DFT results

Experimentally, PbTiO3 (P4mm) at ambient pressure has a volume of 12.67 Å³/atom (158 K, diffraction). When tetragonal PbTiO3 in P4mm (at 16 GPa) is calculated with PBEsol, the volume is 11.3 Å³/atom.